Calculated properties

hexagonal tungsten disilicide in P6₄22 / DFT (PBE) / elastic constant C44 137.3 GPa / Poisson's ratio (Hill average) 0.226 / longitudinal speed of sound in a polycrystal 6.539 km/s / transverse speed of sound in a polycrystal 3.891 km/s / elastic Debye temperature 537.1 K [experiment: WSi2 (I4/mmm): Poisson's ratio 0.15 (single crystal, ultrasonic pulse echo at room temperature), Debye temperature 625 K (single crystal, from elastic constants, from pulse-echo elastic constants at room temperature)]
Ti4NiP in P4/mcc, +1.5% biaxial strain in the (100) plane / PET-OMat-S (machine-learned potential) / volume 15 Å³ per atom
Sr2ZrSnO6 in C2/m / DFT (PBE) / volume 14 Å³ per atom
W2S3Se in P3m1, -1.2% biaxial strain in the (0001) plane / PBE0@PBE / calculated band gap 1.9 eV